r²SCAN+rVV10 run on Mo2O8V (space group P-3m1, trigonal) finished: electronic density of states near the Fermi level (within about 0.4 eV) = 0.208 states/eV per atom, DOS spin polarization near E_F = 99.20 %, maximum local spin moment = 0.906 μ_B
SevenNet-l3i5 (machine-learned potential) run on Cd3HgS4 (space group R-3m, rhombohedral) finished: cell volume per atom = 21.1 Å^3/atom
HSE06+D3(BJ) run on C6H6N2O2Te (space group P-1), at 1.5 GPa finished: calculated bandgap energy = 2.90 eV
AM05+U+SOC run on Rb2LiCrI6 (space group P-3m1) finished: net magnetization = 0.30 Bohr magnetons per atom
SCAN+rVV10 run on magnesium carbodiimide (space group R-3m, rhombohedral), -1.5% biaxial strain in the (11-20) plane finished: calculated bandgap energy = 4.44 eV
optPBE-vdW run on Ag2InBS4 (space group I-4) finished: electron band mass = 0.17 m0
PBEsol run on GeInP (space group Cm, monoclinic) finished: mass density = 5.977 g/cm3, mean distance to the closest neighbouring atom = 2.527 Å, a-axis length = 5.906 Å, b = 5.332 Å, unit-cell edge length c = 8.022 Å, conventional unit-cell parameter β = 106.1 deg
PET-OMAD-S (machine-learned potential) run on BeHgZn3S5 (space group Imm2) finished: ΔE_f = -0.72 eV/atom
SevenNet-0 (machine-learned potential) run on InNi12Si3 (space group P4/mmm, tetragonal) (remark: without LO-TO splitting) finished: highest Γ-point phonon frequency = 287 cm⁻¹
PBEsol run on Ba3Br2Si (space group Immm, orthorhombic) finished: cell volume per atom = 37.0 Å^3/atom
PET-OMat-S (machine-learned potential) run on CoNi (space group P4/nmm, tetragonal) finished: cell volume per atom = 10.8 Å^3/atom
r2SCAN run on Al4CuPt3 (space group Pmmm, orthorhombic) finished: cell volume per atom = 14.0 Å^3/atom
LDA run on Al4LaPd5 (space group P4/mmm, tetragonal) finished: calculated bandgap energy = 0.00 eV
HSE06 run on 211 MAX phase AlCTa2 finished: cell volume per atom = 14.2 Å^3/atom
HSE06+D3(BJ) run on Mo2S2Se4Ta (space group P3m1, trigonal) (remark: doubtful: it includes the strain energy of another functional's geometry) finished: ΔE_f = -0.90 eV/atom
TASK run on CaLi2SiTe4 (space group I-42m, tetragonal) finished: electron band mass = 0.33 m0
r²SCAN+D3(BJ) run on Al8Nb (space group I4/mmm, tetragonal) finished: cell volume per atom = 15.8 Å^3/atom
r²SCAN+D3(BJ) run on C30H12S4 (space group P-1) (remark: doubtful) finished: hole effective mass m_h* harmonically averaged over directions = 6.110 m0
r2SCAN run on AuGeHfSi (space group P4/nmm, tetragonal), on the lattice of HfCuGeSi finished: mean distance to the closest neighbouring atom = 2.647 Å, avg. NN distance at the Au site (12 neighbors) = 2.777 Å
LDA run on CrNiAl2 (space group P4/mmm) finished: calculated bandgap energy = 0.00 eV
HSE06+D3 run on C13H10N4Te5 (space group C2) finished: cell volume per atom = 15.2 Å^3/atom
HSE06 run on CsRbCa2As2 (space group P4mm) finished: cell volume per atom = 36.4 Å^3/atom
PBEsol run on Co7Hf (space group P-6m2, hexagonal) finished: mass density = 10.74 g/cm3, mean distance to the closest neighbouring atom = 2.445 Å, a-axis length = 5.093 Å, unit-cell edge length c = 4.067 Å, avg. NN distance at the Hf site (12 neighbors) = 2.561 Å
RPA@r²SCAN run on zinc germanium diarsenide (space group R3m, rhombohedral) finished: ΔE_f = -0.12 eV/atom [measured: ZnGeAs2 (I-42d): formation enthalpy -73.2 kJ/mol]
optPBE-vdW run on cubic perovskite SrFeO3 (space group Pm-3m), -1% biaxial strain in the (111) plane finished: net magnetization = 0.69 Bohr magnetons per atom [measured: unstrained SrFeO3 (Pm-3m): saturation moment per atom 0.7 μB (in a saturating field, 4 K, pulsed-field magnetization along [111])]
MACE-MPA-0 (machine-learned potential) run on B3Nb2V2 (space group C2/m, monoclinic) finished: bulk modulus = 198 GPa
r2SCAN run on BGa2InSb4 (space group R3m, rhombohedral), at 4 GPa finished: electronic density of states near the Fermi level (within about 0.2 eV) = 0.060 states/eV per atom
HSE12s run on V2Zr (space group P6/mmm, hexagonal) finished: calculated bandgap energy = 0.00 eV [measured: V2Zr (Fd-3m): band gap 0 eV (a metal, no gap)]
r²SCAN+rVV10 run on C18H4F4N4S4 (space group P-1, triclinic) finished: hole effective mass m_h* harmonically averaged over directions = 2.385 m0
HSE06 run on CdZn5S6 (space group R3), +4.5% uniaxial strain along [11-20], other dimensions held finished: calculated bandgap energy = 2.85 eV
PBEsol run on As2CsKZn2 (space group P-3m1, trigonal) finished: cell volume per atom = 27.8 Å^3/atom
HSEsol run on Hf5Os4Co (space group P4/mmm), -3% biaxial strain in the (001) plane finished: net magnetization = 0.13 Bohr magnetons per atom